Calculated properties

HSE06 hybrid DFT gives In2STe2 [Cm] a length of lattice vector a of 7.551 Å, a lattice parameter b of 12.75 Å and a c-axis length of 4.397 Å.
HSE06 hybrid DFT gives the (110) surface of Sc2VC2 [C2/c] (9.1 Å film) (remark: doubtful: it includes the strain energy of another functional's geometry) a surface energy γ of 2.36 J/m².
HSE06 hybrid DFT predicts that a neutral Cr vacancy in HfCr2 [Fd-3m] (24-atom cell) has a density of states within about 0.4 eV of the Fermi energy of 0.683 states/eV per atom.
DFT (PBEsol) gives a zinc substitutional on aluminum in Co2AlSi2 [No. 164] (1 in 9) an energy of substitution of 0.94 eV.
r2SCAN+D3(BJ)-ATM predicts that AgNCO [Cmcm] has a calculated largest spacing between adjacent energy levels near the Fermi level of 2.374 eV and a calculated HOMO-LUMO gap of 2.374 eV. When it is measured, the optical gap is 4.0 eV (optical).
DFT (PBEsol) gives SrScAgSSe2 [Cmcm] a hole effective mass m_h* harmonically averaged over directions of 0.368 m_e, a shear modulus (VRH average) of 32.18 GPa, a modulus of elasticity (Hill average) of 81.70 GPa, a Hill-averaged Poisson ratio of 0.269 and a v_L (polycrystal) of 4.344 km s⁻¹.
v2-sregTM gives Y2Sb [No. 139] a density of states within about 0.4 eV of the Fermi energy of 1.067 states/eV per atom.
HISS gives Au6AgBi5In4 [No. 69] a calculated bandgap of 0.00 eV.
r2SCAN+SOC predicts that In substituting for Ge in YGe [Pnma] (1 in 16) has a density of states within about 0.4 eV of the Fermi energy of 0.459 states/eV per atom.
r2SCAN meta-GGA predicts that a neutral missing silicon atom (site 1 of 2) in CaZnSi2N4 [No. 82] (40-atom cell) has an average outward movement of the atoms coordinating the defect site of -0.214 Å and a greatest distance moved by any host atom of 0.750 Å.
r2SCAN meta-GGA gives the (110) surface of MgPdAuZn [F-43m] (6.6 Å film) a WF of 4.36 eV.
r2SCAN+SOC gives AuAg8 [No. 139] (remark: doubtful: it includes the strain energy of another functional's geometry) an enthalpy of formation of -0.03 eV/atom.